{"compound": "stannite Ag2CdSnSe4", "method": "optB88-vdW", "volume [A^3/atom]": 29.4}
{"compound": "Ba2Ge3Sn", "space_group": "Pmm2", "method": "PET-OMat-S (machine-learned potential)", "volume [A^3/atom]": 31.1}
{"compound": "VCr7", "space_group": "I4/mmm", "method": "PET-OMat-S (machine-learned potential)", "volume [A^3/atom]": 11.7}
{"compound": "GaN", "system": "+1.2% [1-100] uniaxial strain", "method": "GFN1-xTB (tight binding)", "volume [A^3/atom]": 13.0, "lab value": "unstrained GaN (P63mc): volume = 11.52 Å³/atom (diffraction)"}
{"compound": "ordered Sc0.5Ga0.25Al0.25N", "space_group": "P4/mmm", "method": "optB88-vdW", "volume [A^3/atom]": 10.5}
{"compound": "Ag3AlGa2O6", "space_group": "C2/m", "method": "MACE-MPA-0 (machine-learned potential)", "volume [A^3/atom]": 12.2}
{"compound": "RuAuSn4", "space_group": "P4/mmm", "method": "GGA-PBEsol", "volume [A^3/atom]": 22.5}
{"compound": "Fe3S4", "space_group": "Fd-3m", "method": "GGA-PBEsol", "remark": "doubtful", "volume [A^3/atom]": 14.1, "lab value": "Fe3S4 (R-3m): volume = 17.13 Å³/atom (diffraction)"}
{"compound": "laitakarite (Bi4Se2S)", "system": "under 1.5 GPa pressure", "method": "vdW-DF3-opt2", "volume [A^3/atom]": 28.7}
{"compound": "MgIn2SnAs4", "space_group": "I-42m", "system": "under 0.5 GPa pressure", "method": "SCAN+rVV10", "volume [A^3/atom]": 27.5}
{"compound": "hcp Co", "space_group": "P63/mmc", "method": "GGA-PBEsol", "volume [A^3/atom]": 10.4, "lab value": "volume = 11.07 Å³/atom (diffraction)"}
{"compound": "CaMgAgY", "space_group": "F-43m", "method": "HSE", "volume [A^3/atom]": 26.8}
{"compound": "ordered Mg0.5Hg0.5S", "space_group": "I-42d", "method": "SCAN", "volume [A^3/atom]": 23.9}
{"compound": "CsLiZnTe2", "space_group": "P3m1", "method": "r²SCAN", "volume [A^3/atom]": 32.8}
{"compound": "ordered ZnGa0.5Al0.5", "space_group": "C2/m", "system": "under 16 GPa pressure", "method": "LDA", "volume [A^3/atom]": 13.1}
{"compound": "ZrVBr6", "space_group": "P-31m", "method": "HSE06+D3(BJ)", "volume [A^3/atom]": 28.8}